[r²SCAN] CuIrTh in Pnma: bulk modulus = 140 GPa
[r2SCAN+U] Rh₄FeCuLi₂O₉ in P-6m2: bulk modulus = 160 GPa
[r²SCAN] Ru₂Sr₂O₇ in Fd-3m: bulk modulus = 162 GPa
[r²SCAN] SnMnIr₂ in Cmmm: bulk modulus = 211 GPa
[r²SCAN] ScCa₃PS₃ in P4/mmm: bulk modulus = 70 GPa
[r2SCAN+U+rVV10] molybdenum oxytribromide in P4₂nm: bulk modulus = 18 GPa
[r2SCAN+U] MnCuTeO₄F₂ in Pna2₁: bulk modulus = 100 GPa
[r²SCAN] Al₄BeCu₂₂ in F-43m: bulk modulus = 152 GPa
[r2SCAN+rVV10] MgCs₂Te₂ in P4₂/mcm: bulk modulus = 16 GPa
[r²SCAN] PbSnMoO6 in P3: bulk modulus = 67 GPa
[r²SCAN] Mn₃V₂Ge in Immm: bulk modulus = 110 GPa
[r²SCAN] IrCo in P-6m2: bulk modulus = 287 GPa
[r2SCAN+U] V₅O₈ in Cc: bulk modulus = 171 GPa
[r²SCAN] WNbAlMgN₄ in P3m1: bulk modulus = 280 GPa
[r2SCAN+U] Li2Mn3GeO6 in P31m: bulk modulus = 86 GPa
[r²SCAN] Sr2CoRh in R3m: bulk modulus = 27 GPa
[r²SCAN] Be₄CuLi in F-43m: bulk modulus = 105 GPa
[r²SCAN] Hf4Ta2C3N2 in R-3m: bulk modulus = 265 GPa
[r2SCAN+rVV10] V9Si8O23F4 in P-1: bulk modulus = 56 GPa
[r²SCAN] TlPm₃Ca₃CSbN in P4mm: bulk modulus = 66 GPa
[r²SCAN] BaGeAs₂ in I-42d: bulk modulus = 44 GPa
[r²SCAN] AlMnHf₄B₄ in P-6m2: bulk modulus = 144 GPa
[r²SCAN] ordered Mg₀.₂₅Cd₀.₇₅S in I-42m: bulk modulus = 60 GPa
[r2SCAN+rVV10] Bi₂SnZn in I-42d: bulk modulus = 42 GPa
[r²SCAN] clinoenstatite-type magnesium metagermanate: bulk modulus = 128 GPa [experiment: bulk modulus = 127 GPa (high-clinoenstatite, powder, 298 K, Birch-Murnaghan fit with K' fixed at 4, high-pressure XRD)]
[r²SCAN] ZnTc₂MoW₂Hf₂ in P4/mmm: bulk modulus = 214 GPa
[r²SCAN] Na7TaO6 in R3: bulk modulus = 74 GPa
[r²SCAN] zinc thiogallate in Imma: bulk modulus = 91 GPa
[r²SCAN] MnTcF6 in P2/c: bulk modulus = 23 GPa
[r2SCAN+rVV10] IrAlMgNaO₆ in R3: bulk modulus = 148 GPa
[r²SCAN] Be₂Co₃V in Cmmm: bulk modulus = 201 GPa
[r2SCAN+rVV10] orthorhombic indium vanadate: bulk modulus = 88 GPa [experiment: bulk modulus = 69 GPa (powder, synchrotron X-ray diffraction in a diamond-anvil cell)]